{"formula": "Ca₂Nb₂O₇", "sg": "Cc", "xc": "DFT-r2SCAN", "E_f [eV/atom]": -3.16, "measured": "Ca2Nb2O7 (P21): formation enthalpy = -3346 kJ/mol (298.15 K)"}
{"formula": "Ac₃SnC", "sg": "Pm3̄m", "xc": "r2SCAN+rVV10", "E_f [eV/atom]": -0.41}
{"formula": "RuAsSe", "sg": "P21/c", "xc": "r2SCAN+rVV10", "E_f [eV/atom]": -0.50}
{"formula": "Ni₂Al₂Ge", "sg": "P3̄m1", "xc": "DFT-r2SCAN", "E_f [eV/atom]": -0.47}